[r2SCAN meta-GGA] PaSc3S6 in P2_1/m: magnetic moment at the Pa site = 1.06 μ_B
[r2SCAN+rVV10] Bi2Y5Sb2 in Cmce: magnetic moment at the Bi site = -0.04 μ_B, magnetic moment at the Sb site = -0.04 μ_B
[r2SCAN+rVV10] PuAgCs2I6 in C2/m: magnetic moment at the Pu site = 4.91 μ_B
[r2SCAN meta-GGA] Co2EuP2 in I4/mmm: magnetic moment at the Eu site = 6.73 μ_B, magnetic moment at the Co site = 0.64 μ_B; vs experimental value: ordered moment = 6.9 μB (ThCr2Si2-type tetragonal, single crystal, for Eu, 15 K, single-crystal neutron diffraction)
[r2SCAN+rVV10] NpYTl2Cl8 in P2/m: magnetic moment at the Np site = 3.66 μ_B
[r2SCAN meta-GGA] Rh9Co2Cr in P4/mmm: magnetic moment at the Cr site = -2.75 μ_B, magnetic moment at the Co site = 2.24 μ_B
[r2SCAN meta-GGA] PtCo4Sc5 in P4/mmm: magnetic moment at the Pt site = 0.04 μ_B
[r2SCAN+U+rVV10] PtCu2F6 in C2/c: magnetic moment at the Cu site = 0.68 μ_B
[r2SCAN meta-GGA] RhUGeO in P4/nmm: magnetic moment at the U site = 2.04 μ_B, magnetic moment at the Rh site = 0.05 μ_B, magnetic moment at the O site = -0.06 μ_B
[r2SCAN meta-GGA] Li2AgIrCl8 in P-1: magnetic moment at the Ir site = 0.24 μ_B
[r2SCAN meta-GGA] Co2NiS4 in P4_122: magnetic moment at the Ni site = -0.61 μ_B
[r2SCAN meta-GGA] CaYMg2 in P4/mmm: magnetic moment at the Y site = 0.15 μ_B